At the r2SCAN+rVV10 level, CeCuF6 (C2/m) shows a net magnetic moment μ of 0.00 Bohr magnetons per atom.
At the HSEsol level, InCuRb2Br6 (I4/m) shows a volume per atom of 29.5 A^3/atom.
According to r2SCAN meta-GGA, KRhZn4 (P4/mmm) has an incompressibility of 25 GPa.
At the r2SCAN meta-GGA level, Rb3ZnP2H (Cm) shows an E_form of -0.43 eV per atom.
According to r2SCAN meta-GGA, TcCsH8 (Cc) has a volume per atom of 11.4 A^3/atom.
According to r2SCAN+rVV10, LiTlBe2S4 (I-4) has an E_form of -0.97 eV per atom.
According to r2SCAN+U+rVV10, VO (P-6m2) has a maximum magnetic moment on an individual atom of 2.12 μ_B, a net magnetization of 0.00 T and a ferromagnetic stabilization energy relative to the lowest competing magnetic order of -471 meV per magnetic atom.
According to r2SCAN meta-GGA, HfPbTl2Se4 (C2/c) has an E_form of -0.96 eV per atom.
At the optB86b-vdW level, TeOBrCl3 (P1) shows a net magnetic moment μ of 0.00 Bohr magnetons per atom.
According to vdW-DF-cx, SmNaS2 (R-3m) has a density of 4.22 g/cm^3 and an energy relative to competing phases of -70 meV/atom.
According to r2SCAN meta-GGA, Pd2NaTe3 (P-3m1) has a volume per atom of 27.1 A^3/atom.
At the r2SCAN meta-GGA level, Fe5Ti3Si2 (P4/mbm) (remark: the magnetic order is undecided) shows a net magnetic moment μ of 0.36 Bohr magnetons per atom.
According to r2SCAN meta-GGA, InTm3B (Pm-3m) has an E_form of -0.43 eV per atom.
At the r2SCAN+U level, LiVTc2O6 (Pnnm) shows a net magnetic moment μ of 0.00 Bohr magnetons per atom.
At the r2SCAN meta-GGA level, zircon-type DyAsO4 shows a volume per atom of 13.1 A^3/atom. When DyAsO4 (I41/amd) is measured, the volume is 13.10 Å³/atom (diffraction).
At the r2SCAN meta-GGA level, half-Heusler SnNiU shows a maximum magnetic moment on an individual atom of 1.94 μ_B, a net magnetization of 0.00 T, an abs((N_↑ − N_↓)/(N_↑ + N_↓)) at EF of 0.0 % and a ferromagnetic stabilization energy relative to the lowest competing magnetic order of -27.5 meV per magnetic atom.